Computed values

Pt2Si3 (space group P63/mmc), +1.6% biaxial strain in the (0001) plane / LAK / calculated band-gap energy 0.00 eV
Nb2AsP (space group Cm), -4.5% uniaxial strain along [100] / DFT (r2SCAN) / largest Nb–ligand distance in the first coordination shell 2.634 Å / mean lateral strain ε_lat 1.190 %
trigonal ReWS₂Se₂ (space group P3m1, trigonal) / PBE+D3(BJ) / mass per unit volume 9.033 g/cm3 / average nearest-neighbor distance 2.456 Å / unit-cell parameter a 3.170 Å / length of lattice vector c 25.01 Å / mean bond length between the W site and its 6 nearest neighbours 2.439 Å
marcasite-type ruthenium diarsenide, +1.5% uniaxial strain along [010], other dimensions held / WC / energy relative to the unstrained structure 4.529 meV atom⁻¹ / tension-positive uniaxial stress 5.448 GPa
BiSb₃Te₆, nanosheet, +1% biaxial strain in its plane / PET-OMat-S (machine-learned potential) / energy relative to the unstrained structure 1.346 meV atom⁻¹ / average in-plane stress σ2D (+ tensile, − compressive) 0.636 N/m
W3MoSe8 (space group P-6m2) / PET-OMat-S+D3(BJ) (machine-learned potential) / V/N 19.9 Å³ per atom
BiSbSe₃, nanosheet / HSE06@PBE (remark: doubtful) / ionization potential (IP) 5.94 eV
monoclinic Na₂ZnSiO₄ (sodium zinc orthosilicate) (space group Pc, monoclinic) / DFT (PBE) (remark: doubtful) / hole conductivity effective mass (directional harmonic mean) 4.882 m_e
cubic FeAl₃Co₄ (space group Im3̄m, cubic) / DFT-LDA / net magnetization 0.62 Bohr magnetons per atom
beta-Si3N4 (space group P63/m), started as P63/m / PET-OMat-S (machine-learned potential) / energy per atom referenced to the P31c structure 3.49 meV atom⁻¹
CuAu-ordered GaAlN₂, +1% biaxial strain in the (001) plane / DFT-LDA / energy relative to the unstrained structure 1.671 meV atom⁻¹ / direction-averaged in-plane stress σip (positive for tension) 2.570 GPa
VAlO3 (space group R3c), spins alternating (0001) planes / DFT (PBE) / maximum site-projected spin moment 1.402 μ_B / energy relative to the ferromagnetically initialized configuration 103.4 meV per V atom
trigonal Mo₃W₂NbC₆ (space group P3m1, trigonal) / MACE-MPA-0 (machine-learned potential) / formation energy per atom -0.12 eV atom⁻¹
rutile-type silicon(IV) oxide / HSE06@PBE / calculated band-gap energy 7.51 eV [experiment: optical gap = 8.75 eV (single crystal, 290 K, optical absorption threshold)]
TiMoC (space group P3m1) / SevenNet-l3i5 (machine-learned potential) / shear modulus (VRH average) 82.67 GPa / Young's modulus E in the Hill approximation 218.5 GPa / stiffness matrix element C11 310.3 GPa / stiffness matrix element C12 108.4 GPa / stiffness matrix element C13 167.9 GPa / stiffness matrix element C33 352.3 GPa
alpha-lithium aluminium oxide, -1.5% uniaxial strain along [0001], other dimensions held / GW (G0W0 from PBE) / calculated band-gap energy 9.03 eV
tetragonal W₂Hf₂BaS₆ (space group P4/mmm, tetragonal) / rSCAN / electronic density of states near the Fermi level (within about 0.4 eV) 0.247 states/eV per atom
tetragonal NaO₄I (space group I4₁/a, tetragonal), -1.2% uniaxial strain along [110] / DFT-LDA / V/N 12.7 Å³ per atom [experiment: unstrained NaO4I (I41/a): volume = 14.18 Å³/atom (diffraction)]
perovskite potassium metatantalate, +0.8% biaxial strain in the (111) plane / revPBE (remark: doubtful) / hole conductivity effective mass (directional harmonic mean) 1.527 m_e
tetragonal MoWPb₂O₈ (space group I4̄, tetragonal), +3% biaxial strain in the (100) plane / HSE06@PBE (remark: doubtful: the step to a band edge, which was taken from another method's bands, may not hold here) / calculated band-gap energy 4.42 eV
orthorhombic Nb₃HfO₈ (space group Immm, orthorhombic), -1.6% biaxial strain in the (001) plane / DFT (PBEsol) / electronic density of states near the Fermi level (within about 0.4 eV) 0.488 states/eV per atom / energy relative to the unstrained structure 10.81 meV atom⁻¹ / direction-averaged in-plane stress σip (positive for tension) -9.449 GPa
rutile tin(IV) oxide (space group P4₂/mnm, tetragonal), started as Imma / DFT (PBEsol) / mass per unit volume 6.850 g/cm3 / average nearest-neighbor distance 2.066 Å / unit-cell parameter a 4.769 Å / length of lattice vector c 3.212 Å / minimum nearest-neighbour distance for Sn 2.066 Å [experiment: density = 7 g/cm³ (cassiterite, synthetic), a = 4.761, c = 3.201 Å (tetragonal, polycrystal, minority phase in sintered SnTe pellet, powder XRD Rietveld)]
monoclinic HfTiO₄ (hafnium titanate) (space group C2/m, monoclinic), +2.4% biaxial strain in the (001) plane, other dimensions held / DFT (PBEsol) / direction-averaged in-plane stress σip (positive for tension) 9.275 GPa
orthorhombic Ca₃SiO (space group Imma, orthorhombic), -1% biaxial strain in the (001) plane / DFT (PBE) (remark: doubtful: the gap is so narrow that the bands may be crossed or inverted) / calculated minimum direct band gap 0.106 eV [experiment: unstrained Ca3SiO (Imma): band gap = 0.87 eV (powder, diffuse reflectance)]